* Zn₄SO₇ (F-43m): DFT-LDA calculated E_gap 0.00 eV
* ordered Ba₀.₅Sr₀.₅WO₄ (I-4): DFT (PBEsol) calculated E_gap 4.41 eV
* double perovskite Ca₂TiSiO₆: r2SCANh calculated E_gap 3.76 eV
* TaVN₂ (P-6m2), (10-10) in-plane biaxial strain of -1.2%: DFT (PBE) calculated E_gap 0.00 eV
* ordered Sc₀.₅In₀.₂₅Al₀.₂₅N (Cm): PBEsol0 calculated E_gap 3.13 eV
* zinc-blende PbTe: GW (G0W0 from PBE) calculated E_gap 0.74 eV [experiment: PbTe (rock salt, Fm-3m): band gap 0.19 eV (4 K, earlier experiment)]
* ordered Mg₀.₂₅Cd₀.₇₅S₀.₅Se₀.₅ (Amm2), +2.4% biaxial (010) strain at constant perpendicular cell length: revPBE+D3(BJ) calculated E_gap 1.15 eV
* In₃Bi (Fm-3m), in the unit cell of Li₃Bi: RPBE calculated E_gap 0.00 eV
* AgTaO₃ (R-3c), +1.5% strain applied along the [0001] axis: revTPSS calculated E_gap 1.76 eV
* ordered Hf₀.₅Zr₀.₅O₂ (I4₁/a): PBE0@PBE calculated E_gap 6.98 eV
* GaAlO₃ (R3c), +2.4% strain applied along the [0001] axis: PBE+D3(BJ) calculated E_gap 3.83 eV [experiment: GaAlO3 (alloy, R-3c): band gap 6.45 eV (film, XPS energy-loss onset)]
* ordered W₀.₅Mo₀.₅Te₂ (P-6m2): GW (G0W0 from PBEsol) calculated E_gap 1.01 eV